Calculated properties

hexagonal FeWN2 [P-6m2] | r²SCAN | net moment 0.0 μB/atom
rhombohedral LiTiC2O6 [R32] | GGA-PBE | density of states within about 0.2 eV of the Fermi level 0.340 states/eV per atom | spin polarisation near the Fermi level 100 % | largest spin moment on one atom 0.840 μB
hexagonal Ga2SbCl [P-6m2] | r²SCAN+rVV10 | density of states within about 0.2 eV of the Fermi level 0.227 states/eV per atom
rhombohedral Cs2IrCl3I3 [R3m] | GGA-PBE | density 4.426 g/cm³ | mean distance to the nearest neighbour 2.806 Å | lattice constant a 7.987 Å | mean distance from the Ir site to its 6 nearest neighbours 2.527 Å
orthorhombic ordered Hf0.75Zr0.25O2 [C222] | PET-OMat-S (machine-learned potential) | volume 14 Å³/atom
trigonal ordered AlP0.5As0.5 [P3m1], under biaxial strain of -2% in the (0001) plane | LDA | volume 21 Å³/atom
monoclinic Cu2BiSbS4 [P2_1/m] | PET-OMat-S+D3(BJ) (machine-learned potential) | volume 21 Å³/atom
orthorhombic RbO4Cl [Cmcm] | GGA-PBE | computed band gap 5.6 eV
monoclinic ordered In0.375Ga0.625Sb [Pm], uniaxial strain ε = +0.5% along [001] | GGA-PBE | lattice constant a 7.811 Å | lattice constant b 4.506 Å | lattice constant c 15.03 Å | density 5.319 g/cm³ | mean distance to the nearest neighbour 2.726 Å | shortest distance from Ga to its first shell of neighbours 2.674 Å
rhombohedral AgBiSe2 [R-3m] | GGA-PBEsol | volume 24 Å³/atom; vs expt.: volume = 24.77 Å³/atom (diffraction)
tetragonal CuIn2 [I4/mmm] | PBE+D3(BJ) | energy of formation 0.1 eV/atom
orthorhombic W2MoN3 [Amm2], under biaxial strain of -1.5% in the (010) plane | GGA-PBE | volume 10 Å³/atom